According to DFT-PBEsol, CrFe5Al4 (P4/mmm) (uniaxial strain ∥ [001]: +0.75%) has a cell length a of 2.804 angstrom, a unit cell dimension c of 14.37 angstrom, a crystallographic density D_x of 6.455 g/cc, an average nearest-neighbour interatomic distance of 2.429 angstrom, a shortest Al–neighbor distance in the first coordination shell of 2.441 angstrom and a longest Al–X distance (X = first-shell neighbor) of 2.868 angstrom.
At the DFT (r2SCAN) level, Na9AsTe3 (Pm-3m) shows a Voigt–Reuss–Hill shear modulus of 14.07 GPa, an E_Hill of 34.73 GPa, an elastic tensor component C11 of 34.81 GPa, an elastic tensor component C12 of 15.27 GPa and an elastic tensor component C44 of 17.96 GPa.
At the GLLB-SC level, AlGaP2Te4Se4 (P1) (+0.5% uniaxial strain along [100]) shows an effective mass of electrons of 0.66 m₀.
According to DFT-PBEsol, Zr8Co3Cu (C222) ((010) biaxial strain, ε = +0.5%) has a volume of 17.8 Å3/atom.
At the DFT (r2SCAN) level, UMn2Ge2 (I4/mmm) ((001) biaxial strain, ε = +3.6%) (remark: doubtful) shows a volume of 19.6 Å3/atom. Experimentally, unstrained UMn2Ge2 (I4/mmm) has a volume of 17.12 Å³/atom (diffraction).
At the rev-vdW-DF2 level, SnMo2S5Te (P3m1) (remark: doubtful: the cell is unstable against strain in DFT) shows an elastic tensor component C11 of 165.2 GPa, an elastic tensor component C12 of 54.15 GPa, an elastic tensor component C13 of 13.71 GPa, an elastic tensor component C33 of 42.77 GPa and an elastic tensor component C44 of -37.53 GPa.
According to optPBE-vdW, Y3CoZn2 (P4/mmm) has a volume of 21.6 Å3/atom.
According to WC, LaFe2C2 (I4/mmm) has a calculated E_g of 0.00 eV.
At the PET-MAD-S 1.6 (machine-learned potential) level, Ir7Hg (Fm-3m) ((111) biaxial strain, ε = -1.5%) shows an E_strain of 12.24 meV per atom and a mean biaxial stress (tension positive) of -9.151 GPa.
At the HSE12s level, SrPb2Te3 (P-3m1) shows a calculated lowest direct band-gap energy E_dir of 1.665 eV and a median optical transition energy of 3.314 eV.
According to hybrid DFT (HSE06), spinel CuCr2Se4 (uniaxial strain ∥ [111]: -2.25%) has a total magnetic moment per atom of 0.78 μB per atom. In the lab, unstrained CuCr2Se4 (spinel, Fd-3m) shows a saturation moment per atom of 0.706 μB (4 K).
According to rev-vdW-DF2, MnPtFe6 (P-6m2) (remark: doubtful: it includes the strain energy of another functional's geometry) has a ΔH_f of 0.19 eV per atom.
According to DFT-PBEsol, WInO4 (Cmmm) has a volume of 12.1 Å3/atom.
At the mTASK level, Mg2PbF6 (P-31m) (remark: doubtful) shows a harmonic average of the effective mass of holes over crystal directions of 1.246 m₀.
At the hybrid DFT (HSE06) level, ZnTe (R3m) shows a calculated lowest direct band-gap energy E_dir of 2.172 eV. In the lab, ZnTe (cubic, F-43m) shows a band gap of 2.25 eV (300 K).
At the DFT (LDA) level, PSnF7 (P-1) shows an effective mass of electrons of 1.30 m₀.